According to r2SCAN+SOC, Ir8AgPtCu2 (Imm2) has an energy of formation of 0.2 eV/atom.

According to SevenNet-0 (machine-learned potential), Zn4PS2Cl (I4/mmm) has an elastic constant C11 of -374.9 GPa, an elastic constant C12 of 571.7 GPa, an elastic constant C13 of 36.47 GPa, an elastic constant C33 of 58.77 GPa, an elastic constant C44 of 26.58 GPa and a highest zone-centre vibration of the computed cell of 300.2 cm⁻¹.

According to WC, a neutral V vacancy in AgVF6 (R-3) (32-atom cell) (remark: doubtful) has a net spin moment of the cell of 0.413 μB and a largest spin moment on one atom of 0.059 μB.

At the r2SCAN level, a neutral missing lead atom (VPb) in Hf2PbBaO6 (Amm2) (40-atom cell) shows a largest shift of a host atom of 0.224 Å.

At the r2SCAN level, a (100) film of Au2Cu8Ge (about 13 Å thick (on the ordered crystal's own axes), with Pt for the outermost Au) shows a theoretical band gap of 0.0 eV.

At the PBEsol level, the (100) surface of In4GaAs5 (I-4) (14.2 Å film) shows an electron affinity of 4.0 eV.

At the LDA level, an arsenic-on-tellurium substitution (AsTe) in AuKTe2 (P4/mbm) (1 in 16) (remark: doubtful) shows a theoretical widest gap near the Fermi level of 0.320 eV.

At the r2SCAN+rVV10 level, a neutral Bi vacancy (site 2 of 2) in TiBi2FeO6 (R3) (30-atom cell) shows a net spin moment of the cell of 15 μB and a largest spin moment on one atom of 4.046 μB.

According to HSE06, a gallium-on-mercury substitution (GaHg) in HgGeTe (P3m1) (11.1% Ga) has a density of states within about 0.4 eV of the Fermi level of 0.225 states/eV per atom.

According to r2SCAN, an InCu2Rh(100) slab (I-4m2) (5.8 Å film) has a mean distance to the nearest neighbour of 2.589 Å, a distance between the film's outermost nuclei of 4.352 Å and a shortest distance between two atoms of 2.515 Å.

When ZnAg2Mg (Fm-3m) is measured, the volume is 16.78 Å³/atom (diffraction). According to PET-OMat-S (machine-learned potential), ZnAg2Mg (P4/mmm) has a volume of 17 Å³/atom.

According to HSE06, full-Heusler Pd2MgSb has a density of states within about 0.2 eV of the Fermi level of 0.252 states/eV per atom and a mean Fermi velocity of 10.23 10⁵ m/s.